{"formula": "W2AlC", "sg": "P63/mmc", "xc": "MS2", "atomic volume [Å3/atom]": 13}
{"formula": "W3MoCrN5", "sg": "P3m1", "case": "+1% uniaxial strain along [0001]", "xc": "SevenNet-l3i5 (machine-learned potential)", "atomic volume [Å3/atom]": 10}
{"formula": "Al1 N4 Sc2 Y1", "sg": "No. 139", "case": "uniaxial [100] strain of +3%", "xc": "DFT (PBEsol)", "atomic volume [Å3/atom]": 12}
{"formula": "H1 O1", "sg": "No. 92", "xc": "r2SCAN+D3(BJ)", "atomic volume [Å3/atom]": 7, "measured": "volume = 8.24 Å³/atom (diffraction)"}
{"formula": "TiNb3Ru4", "sg": "P4/mmm", "xc": "SevenNet-0 (machine-learned potential)", "atomic volume [Å3/atom]": 16}
{"formula": "CsLaZr2O6", "sg": "Amm2", "xc": "r2SCAN meta-GGA", "atomic volume [Å3/atom]": 15}
{"formula": "Al2 Ga3 In1 N6", "sg": "No. 8", "case": "under biaxial strain of -1% in the (001) plane", "xc": "DFT (PBE)", "atomic volume [Å3/atom]": 12}
{"formula": "VCuCl2F", "sg": "C2/m", "case": "at 1.5 GPa", "xc": "r2SCAN meta-GGA", "atomic volume [Å3/atom]": 17}
{"formula": "Ga2 Zn1", "sg": "No. 225", "xc": "PET-OMAD-S (machine-learned potential)", "atomic volume [Å3/atom]": 18}
{"formula": "ScInN2", "sg": "P4/mmm", "xc": "RPBE", "atomic volume [Å3/atom]": 13}
{"formula": "P1 Pt2", "sg": "No. 225", "xc": "PET-OMat-S (machine-learned potential)", "atomic volume [Å3/atom]": 16}
{"formula": "O9 Pb3 Ti2 Zr1", "sg": "No. 25", "case": "under biaxial strain of +1% in the (001) plane", "xc": "DFT (PBE)", "atomic volume [Å3/atom]": 14}
{"formula": "Fe1 Ni3", "sg": "No. 166", "xc": "SevenNet-0 (machine-learned potential)", "atomic volume [Å3/atom]": 11, "measured": "Fe1 Ni3 (Pm-3m): volume = 11.14 Å³/atom (diffraction)"}
{"formula": "ordered Zr0.5Ti0.5Se2", "sg": "No. 10", "xc": "DFT-LDA", "atomic volume [Å3/atom]": 22, "measured": "volume = 23.13 Å³/atom (diffraction)"}
{"formula": "stishovite (SiO2)", "sg": "No. 136", "xc": "WC", "atomic volume [Å3/atom]": 8, "measured": "volume = 7.77 Å³/atom (300 K, diffraction)"}
{"formula": "Bi1 O3 Ru1", "sg": "No. 161", "xc": "CHGNet 0.3.0 (machine-learned potential)", "remark": "doubtful: it relaxed to a cell whose proportions differ from the given one's by over 8%", "atomic volume [Å3/atom]": 13}